Rh₃Zn₂Sb in No. 164; r2SCAN; lattice parameter along the a axis 4.341 Å; c-axis length 5.334 Å; density 10.71 g/cm^3; average nearest-neighbor distance 2.590 Å
Si₂N₂O in No. 36, (100) in-plane biaxial strain of +0.8%; r2SCAN; lattice parameter along the a axis 8.855 Å; lattice parameter b 5.545 Å; c-axis length 4.895 Å; density 2.768 g/cm^3; average nearest-neighbor distance 1.665 Å; shortest Si–neighbor distance in the first coordination shell 1.624 Å [measured: Si2N2O (Cmc21): a = 8.871, b = 5.491, c = 4.85 Å (diffraction, on the paper's own axes); unstrained Si2N2O (sinoite, Cmc21): density = 2.84 g/cm³ (calculated density)]